DFT results

Within HSE06@PBE, tetragonal tungstic oxide [#129] (+1.5% shear strain between [001] and [110]) is found to have a calculated minimum vertical band gap of 2.183 eV. Experiment gives unstrained WO3 (P21/c) a smallest direct gap of 3.5 eV (direct optical gap, photoelectrochemical). BiSbSe₂Te [#160] was studied in r²SCAN+D3(BJ), where its calculated minimum vertical band gap equals 0.568 eV. As measured, BiSbSe2Te (alloy, R-3m) has a band gap of 0.26 eV (5 K, onset of infrared transmittance). Within GW (G0W0 from PBE), AlNO₄ [#82] is found to have a calculated minimum vertical band gap of 9.086 eV. A two-dimensional structure of InGaSSe was studied in HSE06, where its calculated minimum vertical band gap equals 2.214 eV. TiSiO₄ (titanium orthosilicate) [#5] (+4.5% uniaxial strain along [001]) was studied in HSEsol, where its calculated minimum vertical band gap equals 5.295 eV. W2S3Se [P3m1] was studied in HSE06, where its calculated minimum vertical band gap equals 1.951 eV. PbGeC₂ [#115] (+1% uniaxial strain along [110]) was studied in PBEsol, where its calculated minimum vertical band gap equals 0.397 eV. Within B3LYP, SrCaF₄ [#166] (+3% biaxial strain in the (0001) plane, other dimensions held) is found to have a calculated minimum vertical band gap of 9.223 eV.